Calculated properties

Q: What does r²SCAN give for monoclinic La2YThN4 in P2/m, monoclinic?
A: The bulk modulus is 152 GPa.

Q: What does r²SCAN+rVV10 give for monoclinic RbAlTe2 in C2/c, monoclinic?
A: The shear modulus is 9 GPa and the Young's modulus is 23 GPa.

Q: What does a hybrid's calculation of manganese's light (HSE06 ΔSCF on r²SCAN+U's structure, scaled to measurement) give for orthorhombic Mg3TeO6 in Pna2_1, orthorhombic?
A: The energy of Mn²⁺'s emission is 1.53 eV.

Task: estimate the r²SCAN+rVV10 result for monoclinic Cs2Na2Bi2TeS3 in Pc, monoclinic.
Answer: volume 35 Å³/atom

Task: estimate the r²SCAN+rVV10 result for cubic La4GaTe3 in Pm-3m, cubic.
Answer: density 6.32 g/cm³, energy above competing phases 20 meV/atom, cohesive energy 5.00 eV/atom and states at Fermi level 0.33 per eV per atom

Q: What does r²SCAN+rVV10 give for tetragonal Ac2TeSe in I4_1/amd, tetragonal?
A: The density is 8.03 g/cm³, the energy above competing phases is 35 meV/atom, the cohesive energy is 5.15 eV/atom and the states at Fermi level is 0.61 per eV per atom.

Q: What does r²SCAN+rVV10 give for rhombohedral Sc3Zr5N8 in R-3m, rhombohedral?
A: The bulk modulus is 248 GPa.

Q: What does r²SCAN give for the (100) surface of TiTaO4 in I41md?
A: The adsorption energy of whole CH4 in r2SCAN is -0.24 eV.

Task: estimate the r²SCAN+rVV10 result for Ni3Sn2Ir4Te6 in P-3m1.
Answer: volume 20 Å³/atom

Q: What does RPA on RPBE's orbitals, for r²SCAN's lowest face give for orthorhombic Al2CS in Pmc2_1, orthorhombic?
A: The surface energy by the RPA is 0.71 J/m².

Task: estimate the r²SCAN result for NaHf2Ta5Bi in P4/nmm.
Answer: volume 22 Å³/atom

Task: estimate the r²SCAN result for triclinic Hf7TiO16 in P-1, triclinic.
Answer: shear modulus 97 GPa and Young's modulus 251 GPa

Q: What does r²SCAN give for monoclinic Mg2FeTi3N6 in C2/m, monoclinic?
A: The energy of formation is -1.4 eV/atom.

Task: estimate the r²SCAN+rVV10 result for triclinic NbTeSeI2 in P-1, triclinic.
Answer: net moment 0.0 μB/atom

Q: What does r²SCAN give for orthorhombic SrNpO4 in Cmmm, orthorhombic?
A: The shear modulus is 31 GPa and the Young's modulus is 85 GPa.

Task: estimate the r²SCAN result for monoclinic Ti47ReGe48 in Pm, monoclinic.
Answer: volume 16 Å³/atom

Task: estimate the r²SCAN result for a hydrogen interstitial defect in orthorhombic MoRuSi in Pnma, orthorhombic.
Answer: binding energy of one added H atom -0.18 eV, volume that one added H atom takes up 3.1 Å³ and change of the cell's net moment with one H atom added 0.86 μB

Task: estimate the r²SCAN result for tetragonal La4GeSe3 in I4/mmm, tetragonal.
Answer: surface energy of the lowest termination of the easiest face 0.55 J/m² and work function of the lowest termination of the easiest face 2.34 eV

Q: What does r²SCAN give for orthorhombic Ca5Al2Si2N8 in Pbcn, orthorhombic?
A: The volume is 13 Å³/atom.

Task: estimate the r²SCAN+rVV10 result for orthorhombic Cs2MgS3 in Pbcm, orthorhombic.
Answer: volume 32 Å³/atom

Q: What does r²SCAN give for orthorhombic Li2TiTeO6 in Pnn2, orthorhombic?
A: The density is 4.53 g/cm³ and the cohesive energy is 4.90 eV/atom.

Task: estimate the r²SCAN result for Ni8Cu3Ga4Sn2Ge2 in R-3m.
Answer: shear modulus 59 GPa and Young's modulus 157 GPa

Q: What does r²SCAN+U give for Sr6Ti5O14(O2)2 in P21/c?
A: The energy of formation is -3.2 eV/atom.

Q: What does r²SCAN give for wurtzite AlP in P6_3mc, hexagonal?
A: The electronic permittivity by r2SCAN is 7.38.
Measurements on AlP (F-43m) find an electronic permittivity of 7.54.

Task: estimate the HSE06 result for monoclinic LiRh4In5 in C2/m, monoclinic.
Answer: theoretical band gap 0.0 eV

Q: What does r²SCAN give for orthorhombic HfNi in Pmma, orthorhombic?
A: The spin polarisation of the current, negative for the minority spin is 0.00 %, the lowest plasma frequency of any direction is 3.27 eV, the highest plasma frequency of any direction is 5.25 eV, the resistivity times mean free path is 13.3 10⁻¹⁶ Ω m², the resistivity times mean free path, along the best axis is 9.6 10⁻¹⁶ Ω m² and the resistivity times mean free path, along the worst axis is 21.5 10⁻¹⁶ Ω m².

Q: What does the study of a defect (r²SCAN, against HSE06's band edges) give for a phosphorus atom occupying a sulfur lattice site in trigonal SrCuZnGaS4 in P3_1, trigonal?
A: The defect's formation energy in mid-gap, under the growth that favours it is 1.23 eV.

Q: What does r²SCAN+rVV10 give for the (10-11) rhombohedral GaAl31Sb38 surface in R3, rhombohedral (remark: may be polar)?
A: The surface energy is 0.8 J/m2.

Q: What does r²SCAN+rVV10 give for the (10-17) rhombohedral Li2TlMgSbSe4 surface in R3m, rhombohedral?
A: The surface energy is 0.4 J/m2.

Q: What does r²SCAN+U+rVV10 give for orthorhombic Y2Cu2O5 in Pna2_1, orthorhombic?
A: The density is 5.48 g/cm³ and the energy above competing phases is 23 meV/atom.

Q: What does the study of doping limits (r²SCAN, against HSE06's band edges) give for cubic RuSeS in P2_13, cubic?
A: The p-type doping limit above the valence-band top is -0.29 eV and the n-type doping limit below the conduction-band bottom is -1.34 eV.

Q: What does r²SCAN give for DyAsTe in P4/nmm (remark: 4f moments left out)?
A: The net moment is 0.0 μB/atom.